Crystal & Space group & System & Functional & Remark & Result & measured \\
\hline
Ti4NiGaC2 & P-6m2 & - & MACE-MPA-0 (machine-learned potential) & - & ΔE$_{f}$ -0.67 eV per atom & - \\
MoSi2C3 & Imm2 & - & r²SCAN & - & lowest Γ-point phonon frequency excluding acoustic modes (imaginary reported as negative) 189.1 1/cm & - \\
MgInZn$_{2}$ & Cmmm, No. 65 & - & GGA-PBEsol & - & average DOS within approximately ±0.2 eV of the Fermi level 0.319 states/eV per atom; ⟨v$_{F}$⟩ 12.84 10⁵ m/s; Hill shear modulus 16.74 GPa; E$_{Hill}$ 45.71 GPa; polarization-averaged intraband plasma energy 9.650 eV; (ρλ)_avg over directions 7.440 10⁻¹⁶ Ω m² & - \\
Al2S2ClBr & Cm & -1.2% biaxial strain in the (010) plane & r2SCAN+D3(BJ) & - & volume 24.5 Å³/atom & - \\
Cu2CdSnS2TeSe & P1 & - & GGA-PBEsol & - & bulk elastic modulus 64 GPa & - \\
cubic ZrO$_{2}$ & - & - & DFT-LDA & - & lowest Γ-point phonon frequency excluding acoustic modes (imaginary reported as negative) 260.1 1/cm & - \\
Pd$_{3}$Ga$_{2}$ & I4/mmm, No. 139 & - & PET-OMat-S (machine-learned potential) & - & ΔE$_{f}$ -0.57 eV per atom & - \\
MgAu$_{2}$S$_{4}$ & I4$_{1}$/a, No. 88 & - & optPBE-vdW & - & ΔE$_{f}$ -0.52 eV per atom & - \\
WZ InP & - & (11$\bar{2}$0) plane strained biaxially by -2.4%, remaining dimensions unchanged & r²SCAN & - & mean NN distance 2.511 Å; smallest first-neighbour distance of phosphorus 2.511 Å; maximum first-shell bond length around phosphorus 2.520 Å & - \\
LiHgSBr & P3m1 & - & GGA-PBEsol & - & θ$_{D}$^el 160.9 K & - \\
CrCoSe$_{2}$ & P$\bar{3}$1m, No. 162 & - & r²SCAN & doubtful & bulk elastic modulus 99 GPa & - \\
tetragonal PtRh2Sc & No. 123 & at 10 GPa & GGA-PBEsol & - & lowest Γ-point phonon frequency excluding acoustic modes (imaginary reported as negative) 164.9 1/cm & - \\
Ga$_{2}$Se$_{2}$Te & I4$_{1}$md, No. 109 & +1% [001] uniaxial strain & GGA-PBEsol & - & static k value 10.0 & - \\
CaC$_{2}$ & P4$_{2}$/mnm, No. 136 & - & DD-r2SCANH & - & computed energy gap 4.43 eV & - \\
Ag$_{2}$CuPS$_{4}$ & I$\bar{4}$, No. 82 & - & optB88-vdW & - & harmonic mean of the directional hole effective masses 0.883 m_e & - \\
MoPt & Pmma & - & HISS & - & average DOS within approximately ±0.2 eV of the Fermi level 0.343 states/eV per atom; ⟨v$_{F}$⟩ 6.641 10⁵ m/s & - \\
ZrTiMo2Si2 & P4mm & - & r²SCAN & - & volume 16.3 Å³/atom & - \\
ordered AgTe$_{0.25}$S$_{1.75}$ & P1, No. 1 & - & sX-LDA & - & computed energy gap 1.96 eV & - \\
BaPdZn$_{2}$Al & Imm2, No. 44 & under 2 GPa pressure & BEEF-vdW & - & volume 22.0 Å³/atom & - \\
NaCl-type BaTe & - & ε$_{biax}$ = -1.5% in the (001) plane & GGA-PBEsol & - & volume 40.9 Å³/atom & unstrained BaTe (Fm-3m): volume = 42.62 Å³/atom (diffraction) \\
HfSn$_{3}$S$_{6}$Se$_{2}$ & R$\bar{3}$m, No. 166 & - & SCAN & doubtful: it includes the strain energy of another functional's geometry & ΔE$_{f}$ -0.71 eV per atom & - \\
Sc2GaP & Cmcm & +1% biaxial strain in the (001) plane & r²SCAN & - & volume 19.7 Å³/atom & - \\
LiInGeF$_{6}$ & P312, No. 149 & - & r2SCAN+SOC & - & volume 15.1 Å³/atom & - \\
GaN & P4$_{2}$/mnm, No. 136 & - & GGA-PBEsol & - & lowest Γ-point phonon frequency excluding acoustic modes (imaginary reported as negative) 76.56 1/cm; orientation-averaged phonon thermal conductivity at 300 K 137.3 W m-1 K-1; κ$_{ph}$(300 K) perpendicular to the c axis 123.4 W m-1 K-1; κ$_{L}$,c(300 K) 165.1 W m-1 K-1; average lattice thermal conductivity of the isotopically pure crystal at 300 K 147.7 W m-1 K-1 & GaN (P63mc): thermal conductivity = 2.4 W/(cm K), thermal conductivity = 2 W/(cm K), or 200 W/(m K) (single crystal, 1e+18 carriers per cm³, in the basal plane, 298 K, n-type, laser flash), thermal conductivity = 2 W/(cm K), or 200 W/(m K) (single crystal, 1e+18 carriers per cm³, along c, 298 K, n-type, laser flash) \\